Calculated properties

## Cd2SrBr6 (P-62m)
vdW-DF3-opt1 results
calculated E_gap: 0.91 eV

## YNiB2 (Amm2), +2.25% uniaxial strain along [100]
r2SCAN+rVV10 results
mean atomic volume: 13.7 Å³/atom

## Ag2HgGeS2TeSe (P1)
r2SCAN results
mean atomic volume: 25.8 Å³/atom

## ZnTe (F-43m), +4.5% shear strain between [110] and [001]
r2SCAN results
⟨dNN⟩: 2.629 Å
shortest Zn nearest-neighbour distance: 2.629 Å
longest Zn bond length in the first coordination shell: 2.669 Å

## PtAg3 (Pm-3m), at 4 GPa
SevenNet-l3i5 (machine-learned potential) results
remark: without LO-TO splitting
highest Γ-point phonon frequency: 176 1/cm

## SrRu2O6 (P-31m), -4.5% biaxial strain in the (0001) plane, other dimensions held
r2SCAN results
remark: without LO-TO splitting
highest Γ-point phonon frequency: 685 1/cm
measured: unstrained SrRu2O6 (layered hexagonal, Ru honeycomb, P-31m): highest zone-centre phonon = 632.5 cm⁻¹ (powder, 300 K, polarized Raman)

## BaPdHgIn (R3m)
r2SCAN results
N(E) within ~0.2 eV of EF: 0.547 states/eV per atom
Fermi-surface average of vF: 4.999 10⁵ m/s

## InAl3Sb2As2 (R3m), on the lattice of InGa3Sb2As2
r2SCAN+D3(BJ) results
calculated min. direct gap: 0.749 eV

## AsSbOS2 (P4/nmm)
r2SCAN+D3(BJ) results
lowest optical-branch frequency at the BZ center (negative for an imaginary mode): -246.3 1/cm

## HgSnBi2 (I-42d)
HSE06 results
calculated E_gap: 0.00 eV

## Ba2MnZn2P2O2 (I4/mmm), on the lattice of Ba2MnZn2As2O2
PBEsol results
net magnetization: 0.51 μB per atom

## Li2MgBr4 (Cmmm)
DD-RSH-CAM results
calculated E_gap: 7.29 eV

## SrZnO2 (P3_121)
rigid-ion Morse (force field) results
mean atomic volume: 15.5 Å³/atom
measured: SrZnO2 (Pnma): volume = 13.90 Å³/atom (diffraction)

## Ac4Se3STe2 (Cm), +0.5% uniaxial strain along [010]
r2SCAN results
calculated E_gap: 2.40 eV

## Ba2AsP7 (P1)
PBEsol results
remark: doubtful
average electronic part of the relative permittivity: 12.52
mean long-wavelength refractive index: 3.538

## Sr3PtO4 (I4/mmm)
HSE06 results
calculated min. direct gap: 3.735 eV
hole effective mass mh* harmonically averaged over directions: 2.152 m_e

## Ca3Al (Pm-3m)
PET-OMat-S (machine-learned potential) results
mean atomic volume: 31.6 Å³/atom

## CaAg2S2 (P-3m1)
LDA results
electron band mass: 0.15 m_e

## InGaN2 (P-4m2), at 20 GPa
PBEsol results
calculated E_gap: 0.66 eV
measured: In0.5Ga0.5N (alloy, wurtzite, P63mc): band gap = 1.75 eV (film, 295 K, optical absorption)

## Ca6Mg2O (Fm-3m)
PBEsol results
remark: without LO-TO splitting
highest Γ-point phonon frequency: 252 1/cm

## MgCd5S6 (Cm)
DD-RSH-CAM results
calculated E_gap: 3.04 eV

## Ga3PAsSb (Imm2)
PET-OMat-S (machine-learned potential) results
mean atomic volume: 24.8 Å³/atom

## ScNb2Al (P4/mmm)
RPA@r2SCAN results
ΔHf: -0.15 eV per atom

## zinc-blende MgSe (F-43m), +1.5% biaxial strain in the (111) plane
PBEsol+D3(BJ) results
strain energy per atom: 2.722 meV per atom
mean in-plane stress σ∥ (positive = tensile): 1.223 GPa